DFT results

[PBE] cubic LaIn3 (Pm-3m): volume = 27.5 Å³ per atom
[PET-OMat-S (machine-learned potential)] hexagonal WC (P63mc): volume = 12.9 Å³ per atom; vs lab value: WC (P-6m2): volume 10.38 Å³/atom (300 K, diffraction)
[PBEsol] orthorhombic NiGe (Pnma): volume = 13.1 Å³ per atom; vs lab value: volume 13.40 Å³/atom (diffraction)
[PET-OMAD-S (machine-learned potential)] tetragonal Li2TaNbO6 (P4/m): volume = 11.3 Å³ per atom
[optB88-vdW] CuAu-ordered CuInSe2: volume = 25.8 Å³ per atom; vs lab value: CuInSe2 (I-42d): volume 24.24 Å³/atom (diffraction)
[PBEsol] tetragonal LaAgSb2 (P4/nmm), ε_biax = +1.2% in the (100) plane: volume = 25.9 Å³ per atom
[CHGNet 0.3.0 (machine-learned potential)] monoclinic Ti2NbMoS8 (C2/m): volume = 19.2 Å³ per atom
[CHGNet 0.3.0 (machine-learned potential)] Th2Zn17-type Th2Co17: volume = 12.9 Å³ per atom
[PET-MAD-S 1.6+D3(BJ) (machine-learned potential)] rhombohedral InGaSe2 (R3m), ε_biax = -1% in the (0001) plane: volume = 26.4 Å³ per atom
[MACE-MPA-0 (machine-learned potential)] HfZr3O8 (P-4m2): volume = 11.6 Å³ per atom
[PET-MAD-S 1.6 (machine-learned potential)] GeScBiTe4 (I-4m2), +3% uniaxial strain along [001]: volume = 32.9 Å³ per atom
[LDA] tetragonal NaBrF (I4/mmm), at 3 GPa: volume = 16.6 Å³ per atom
[PBE] rhombohedral NiPt (R-3m): volume = 13.6 Å³ per atom
[SevenNet-0 (machine-learned potential)] tetragonal Pb2TiRuO6 (I4/m), +1.6% axial strain in the [001] direction: volume = 12.6 Å³ per atom
[PET-OMat-S (machine-learned potential)] InGaN2 (Cm), +1.5% uniaxial strain along [010]: volume = 13.9 Å³ per atom
[PBEsol] wurtzite InP: volume = 25.4 Å³ per atom; vs lab value: InP (F-43m): volume 25.27 Å³/atom (diffraction)